Computed values

Crystal & Space group & System & Method & Remark & Result & experimental value \\
\hline
ordered ZnTe$_{0.25}$Se$_{0.75}$ & P$\bar{4}$3m & - & r²SCAN & - & VRH Poisson's ratio 0.293; v$_{L}$ (polycrystal) 4.294 km s⁻¹; S-wave velocity of the polycrystalline material 2.324 km s⁻¹; Debye temperature from elastic wave velocities 267.7 K & - \\
orthorhombic HgNa₂GeO₄ & Pmm2 & - & PBE0 & - & calculated minimum vertical band gap 1.690 eV & - \\
VFe$_{6}$Co$_{5}$ & Cmmm & shear strain of +6.75% between the [100] and [010] directions & revPBE & doubtful & net spin moment 1.91 Bohr magnetons per atom & - \\
ordered CdS$_{0.5}$Se$_{0.5}$ & P3m1 & uniaxial strain ∥ [0001]: +1% & GGA-PBEsol & - & unit-cell edge length a 4.190 Å; length of lattice vector c 6.935 Å; crystal density 5.289 g/cm^3; mean nearest-neighbor separation 2.551 Å; shortest Cd–X distance (X in the first shell) 2.526 Å; largest Cd–ligand distance in the first coordination shell 2.641 Å & - \\
tantalum pentoxide & Cmmm & (100) in-plane biaxial strain of +0.5% & r2SCAN+rVV10 & - & cell volume per atom 13.9 Å3/atom & unstrained Ta2O5 (Pmmm): volume 12.73 Å³/atom (diffraction) \\
ordered Zr$_{0.5}$Ti$_{0.5}$O$_{2}$ & C2/m & - & r²SCAN & - & cell volume per atom 13.3 Å3/atom & - \\
ordered Zr$_{0.5}$Ti$_{0.5}$Se$_{2}$ & P2$_{1}$/m & - & r²SCAN & - & calculated VBM–CBM gap 0.46 eV & - \\
HfTi$_{2}$NbN$_{4}$ & P2/m & shear strain of +2.25% between the [100] and [010] directions & r²SCAN & - & N(E) within ~0.2 eV of E$_{F}$ 0.423 states/eV per atom & - \\
Sn$_{3}$As$_{2}$ & Pn$\bar{3}$m & at 1.5 GPa & r²SCAN & - & cell volume per atom 29.8 Å3/atom & - \\
omega-titanium & - & at 4 GPa & MEAM (force field) & - & cell volume per atom 17.1 Å3/atom & Ti (P63/mmc) at ambient pressure: volume 17.64 Å³/atom (diffraction) \\
GeSiO4 & I-4 & -1% biaxial strain in the (001) plane & optB88-vdW & doubtful: it includes the strain energy of another functional's geometry & ΔE vs. the undeformed cell -0.376 meV atom⁻¹ & - \\
WNbS2Se2 & P-6m2 & - & PBE+D3(BJ) & - & cell volume per atom 19.2 Å3/atom & - \\
Ga3AlN2As2 & Cmm2 & +2% biaxial strain in the (001) plane & GGA-PBEsol & - & largest N–ligand distance in the first coordination shell 2.088 Å; out-of-plane strain ε$_{⊥}$ for the (001) orientation -2.357 % & - \\
Ca$_{6}$BiPbN$_{2}$ & Fm$\bar{3}$m & - & r²SCAN & - & minimum optical phonon frequency ω$_{min}$ at the Γ point (imaginary modes negative) 72.66 cm⁻¹ & - \\
Ga$_{3}$PAs$_{2}$ & P3m1 & cell parameters taken from Al$_{3}$PAs$_{2}$ & GGA-PBE & - & hole effective mass (harmonic mean over directions) 0.093 m₀; G$_{H}$ 44.16 GPa; E$_{VRH}$ 108.8 GPa; elastic modulus C$_{11}$ 133.7 GPa; elastic modulus C$_{12}$ 38.39 GPa & - \\
Cd3Hg3SSe5 & P3m1 & - & GGA-PBE & - & heat of formation -0.41 eV per atom & - \\
ordered W$_{0.5}$Mo$_{0.5}$O$_{2}$ & P$\bar{6}$m2 & - & rev-vdW-DF2 & - & minimum optical phonon frequency ω$_{min}$ at the Γ point (imaginary modes negative) 23.81 cm⁻¹ & - \\
ordered Hf$_{0.75}$Ti$_{0.25}$S$_{2}$ & Pmm2 & - & GGA-PBE & doubtful & electron band mass 2.18 m₀ & - \\
Hf$_{3}$Ti$_{3}$CN$_{5}$ & P2/m & - & GGA-PBEsol & - & average distance from the Ti site to its 6 nearest neighbors 2.172 Å & - \\
CoNiSi$_{2}$Sb$_{2}$ & R3m & - & MACE-MPA-0 (machine-learned potential) & - & cell volume per atom 16.9 Å3/atom & - \\
niobium carbide & R3m & - & rev-vdW-DF2 & - & calculated VBM–CBM gap 0.00 eV & NbC (NaCl type, Fm-3m): band gap 0 eV (a metal, no gap) \\
CoNi$_{2}$Cu$_{2}$ & R$\bar{3}$m & (0001) in-plane biaxial strain of -1% & GGA-PBEsol & - & unit-cell edge length a 2.447 Å; length of lattice vector c 30.62 Å; crystal density 9.521 g/cm^3; mean nearest-neighbor separation 2.440 Å; shortest Cu–X distance (X in the first shell) 2.447 Å; largest Cu–ligand distance in the first coordination shell 2.533 Å & - \\
NiNaF$_{3}$ & Pm$\bar{3}$m & - & MACE-MPA-0 (machine-learned potential) & - & bulk modulus K 87 GPa & - \\
ordered Ga$_{0.5}$Al$_{0.5}$P & R3m & cell parameters taken from GaAlAs$_{2}$ & r²SCAN & - & elastic modulus C$_{13}$ 13.23 GPa; elastic modulus C$_{33}$ 130.1 GPa; elastic modulus C$_{44}$ 43.79 GPa; VRH Poisson's ratio 0.146; v$_{L}$ (polycrystal) 6.368 km s⁻¹; S-wave velocity of the polycrystalline material 4.101 km s⁻¹ & - \\